Simulation summary

According to DFT (r2SCAN), GeTiO4 (space group P63mc) has an atomic volume of 23 Å³ per atom.
At the DFT-PBE level, Rb4SnS4 (space group P-43m) shows an atomic volume of 35 Å³ per atom. In the lab, Rb4SnS4 (P-43n) shows a volume of 33.81 Å³/atom (294 K, diffraction).
At the DFT (r2SCAN) level, Pd3Ru (space group Pm-3m) shows an atomic volume of 15 Å³ per atom.
According to DFT (LDA), SnGeTe2 (space group Pmn2_1) has an atomic volume of 28 Å³ per atom.
According to MACE-MPA-0 (machine-learned potential), Sr2ZrSnO6 (space group P4/mmm) has an atomic volume of 14 Å³ per atom.
According to DFT-PBEsol, Y2MnIrPb2 (space group P-4m2) has an atomic volume of 23 Å³ per atom.
At the PBE+D3(BJ) level, AlBNAs (space group P-6m2) shows an atomic volume of 16 Å³ per atom.
At the SevenNet-l3i5 (machine-learned potential) level, PbSc2ZrO6 (space group I-42m) shows an atomic volume of 13 Å³ per atom.
According to DFT-PBEsol, fcc Zr (remark: doubtful) has an atomic volume of 22 Å³ per atom. As measured, Zr (Im-3m) has a volume of 23.72 Å³/atom (diffraction).
According to DFT (LDA), TlGaTe2 (space group I4/mcm) has an atomic volume of 28 Å³ per atom. In the lab, it shows a volume of 30.48 Å³/atom (diffraction).
According to DFT-PBE, PbBaZr2O6 (space group P4/mmm) (uniaxial [100] strain of +1%) has an atomic volume of 15 Å³ per atom.
According to DFT-PBE, Ag2HgI4 (space group I-4) (biaxially strained by +1.2% in the (001) plane) has an atomic volume of 41 Å³ per atom. Experimentally, unstrained Ag2HgI4 (I-4) has a volume of 36.01 Å³/atom (diffraction).